monoclinic WZnO4 by r2SCAN+rVV10 → εs 17.2; vs observed: static permittivity 15 (microwave permittivity)
monoclinic AuLiAs2I8 in C2 by DFT (r2SCAN) → εs 13.1
orthorhombic CuC4N3 in Pmn21 by r2SCAN+D4 → εs 4.4
Na2Tl2OBr2 in I4/mmm by r2SCAN+rVV10 → εs 9.6
YSBr in Pmmn by r2SCAN+rVV10 → εs 9.7
SrCd(SeCN)4 in P-1 by DFT (r2SCAN) → εs 11.2
orthorhombic K2TeSe2 in Cmc21 by r2SCAN+rVV10 → εs 13.1
monoclinic MgNa2GeO4 in Pc by DFT (r2SCAN) → εs 5.4